N1 Se1 Ta1 (space group R-3m) | optPBE-vdW | mean atomic volume 17 Å³ per atom
L12 TiPd3, under uniaxial strain of +3% in the [111] direction | OFR2 | mean atomic volume 15 Å³ per atom; vs experimental value: unstrained TiPd3 (Pm-3m): volume = 13.94 Å³/atom (diffraction)
MgYAu2Cd2 intermetallic (space group P-3m1), +0.5% equibiaxial strain in (0001) | HSE12 | mean atomic volume 22 Å³ per atom
SnTaAsO6 (space group P312) | HISS | mean atomic volume 12 Å³ per atom